Al3PAsSb [C2221, #20] by r²SCAN -> cell volume per atom 24.0 Å³/atom
GaAlB2N4 [Amm2, #38], +0.8% biaxial strain in the (001) plane by PET-OMAD-S (machine-learned potential) -> cell volume per atom 8.3 Å³/atom
TeSe2 [C2, #5] by rVV10 (remark: doubtful: it relaxed to a cell whose proportions differ from the given one's by over 8%) -> cell volume per atom 29.2 Å³/atom
W3MoRh2 [Fmm2] by PET-MAD-S 1.6 (machine-learned potential) -> cell volume per atom 15.8 Å³/atom
InAlP2 [P-4m2, #115], +1% biaxial strain in the (001) plane by WC -> cell volume per atom 23.3 Å³/atom
NbSn2 [I4/mcm, #140] by OFR2 -> cell volume per atom 22.0 Å³/atom [lab value: NbSn2 (Fddd): volume = 22.12 Å³/atom (diffraction)]
α-tungsten carbide, +1.5% biaxial strain in the (11-20) plane by r2SCAN+SOC -> cell volume per atom 10.6 Å³/atom [lab value: unstrained WC (P-6m2): volume = 10.38 Å³/atom (diffraction)]
AlGa3N3As [Cm, #8] by HISS -> cell volume per atom 13.4 Å³/atom
ZrAgCu [P-6m2, #187] by MS-PBEl -> cell volume per atom 16.9 Å³/atom
Zr2PdPt3Al2 [P3m1, #156] by r²SCAN -> cell volume per atom 17.1 Å³/atom
Sc2S [P4/nmm, #129] by LDA -> cell volume per atom 19.5 Å³/atom
BeGaAlSe4 [I-4, #82], +0.8% biaxial strain in the (001) plane by PET-OMAD-S (machine-learned potential) -> cell volume per atom 22.1 Å³/atom
MgScHf [P3m1] by HSE12 -> cell volume per atom 23.6 Å³/atom
δ-NbNi3, -1.6% biaxial strain in the (010) plane by GGA-PBEsol -> cell volume per atom 11.7 Å³/atom [lab value: unstrained NbNi3 (Pmmn): volume = 12.44 Å³/atom (diffraction)]
ScGaN2 [P4/nmm, #129] by M06-SX -> cell volume per atom 10.5 Å³/atom
PtAu2 [C2/m, #12], -2.4% uniaxial strain along [100] by CHGNet 0.3.0 (machine-learned potential) -> cell volume per atom 17.3 Å³/atom
HfAu5 [P-62m, #189] by r²SCAN -> cell volume per atom 17.9 Å³/atom
Cs4BaSr3Bi4 [I-42m, #121], +1.6% biaxial strain in the (001) plane by r²SCAN -> cell volume per atom 52.8 Å³/atom
CaBe2P2 [P-3m1, #164] by PET-OMat-S (machine-learned potential) -> cell volume per atom 16.1 Å³/atom
La2Zr2O5Te2 [I4/mmm, #139] by r²SCAN -> cell volume per atom 21.2 Å³/atom
CsKTe [P42/mmc] by GGA-PBEsol -> cell volume per atom 50.9 Å³/atom
NaSnBr3 (sodium tin bromide) [Cmc21, #36], +0.5% biaxial strain in the (010) plane by rVV10 -> cell volume per atom 32.3 Å³/atom
CrB-type scandium monosilicide [Cmcm, #63] by r²SCAN -> cell volume per atom 18.1 Å³/atom
Ag3BiS4 [I-42m, #121] by r2SCAN+SOC -> cell volume per atom 24.9 Å³/atom